DFT results

Task: estimate the r²SCAN result for Bi2 Gd1 Li2 Na1 (P-3m1).
Answer: mean Bader basin volume (Na) 9.7 Å³, mean Bader basin volume (Li) 4.0 Å³, mean Bader basin volume (Gd) 21.1 Å³ and mean Bader basin volume (Bi) 54.0 Å³

Task: estimate the r²SCAN shifted to the HSE06 gap result for Cu2O (I41/amd).
Answer: refractive index at long wavelengths 3.27, electronic permittivity 10.7, refractive index at 589 nm 4.39, birefringence at long wavelengths 0.330, birefringence at 589 nm 1.409 and onset of direct absorption at 1 per μm 1.49 eV
Measurements on Cu2O (Pn-3m) find an electronic permittivity of 6.46. Measurements on Cu2O (cuprite, Pn-3m) find a refractive index of 2.849 (red light).

Q: What does r²SCAN give for B3 Fe7 Y2 (P6/mmm)?
A: The states at the Fermi level is 0.26 per eV per atom.

Task: estimate the HSE result for C18H30Ni2O24Zn (C2).
Answer: sizes of the largest moments within atomic spheres (Ni) 1.74 μB

Task: estimate the HSE result for O1 S2 Yb2 (P21/c).
Answer: calculated band gap 1.99 eV

Q: What does r²SCAN give for B6 C3 Th2 Y1 (P6/mmm)?
A: The formation energy is -0.63 eV per atom.

Task: estimate the r²SCAN result for As2 Ir1 Sc6 (P-62m).
Answer: interband ε2 (0.5 eV) 48, interband ε2 (0.75 eV) 33, interband ε2 (1 eV) 23, interband ε2 (1.25 eV) 26, interband ε2 (1.5 eV) 26 and interband ε2 (2 eV) 12

Q: What does r²SCAN give for Ca3 Pd8 Y1 (R3m)?
A: The states at the Fermi level per eV per atom of its element (Ca 3d) is 0.28, the states at the Fermi level per eV per atom of its element (Y 4d) is 0.85 and the states at the Fermi level per eV per atom of its element (Pd 4d) is 0.48.

Q: What does r²SCAN give for As4 Ni2 Pd2 Ti1 Zr2 (Pm)?
A: The electrons per atom (filled shells, Zr 4d) is 3.1, the band centre from the Fermi level (filled shells, Zr 4d) is -3.01 eV, the electrons per atom (filled shells, Ti 3d) is 2.9, the band centre from the Fermi level (filled shells, Ti 3d) is -2.30 eV, the electrons per atom (filled shells, Ni 3d) is 8.9 and the band centre from the Fermi level (filled shells, Ni 3d) is -2.22 eV.

Q: What does r²SCAN shifted to the HSE06 gap + SOC give for Cs2 O7 Pb2 Ti2 (P-3m1)?
A: The onset of direct absorption at 1 per μm is 4.38 eV, the calculated onset above band gap is 0.15 eV, the onset of direct absorption at 10 per μm is 4.59 eV, the direct absorption at 589 nm is 0.00 per μm and the efficiency of an ideal solar cell 0.5 μm thick by direct absorption is 0.0 %.

Q: What does r²SCAN+rVV10 give for NaMgSnCl6 (P-31c)?
A: The site moments (Sn) is 0.27 μB and the site moments (Cl) is 0.09 μB.

Task: estimate the r²SCAN result for N1 Ni1 Si1 Y1 (P4/nmm).
Answer: states at the Fermi level per eV per atom of its element (Y 4d) 0.38, states at the Fermi level per eV per atom of its element (Ni 3d) 0.66, states at the Fermi level per eV per atom of its element (Si 3p) 0.29 and states at the Fermi level per eV per atom of its element (N 2p) 0.13

Task: estimate the r²SCAN result for Ir2 La1 Si1 (I41/amd).
Answer: electrons per atom (filled shells, La 5d) 2.1, band centre from the Fermi level (filled shells, La 5d) -3.00 eV, electrons per atom (filled shells, La 4f) 0.2, band centre from the Fermi level (filled shells, La 4f) -2.08 eV, electrons per atom (filled shells, Ir 5d) 8.1 and band centre from the Fermi level (filled shells, Ir 5d) -3.00 eV

Q: What does r²SCAN give for Mn1 P1 W1 (Pnma)?
A: The states at the Fermi level is 0.42 per eV per atom.

Task: estimate the r²SCAN result for palladium tetrafluoride (P212121).
Answer: volume 12.2 Å³ per atom
Experiment gives PdF4 (Fdd2) a volume of 12.57 Å³/atom (diffraction).

Task: estimate the r²SCAN result for Ca2 Cu3 P4 Pd1 (P-4m2).
Answer: interband ε2 (3 eV) 10 and interband ε2 (5 eV) 7.1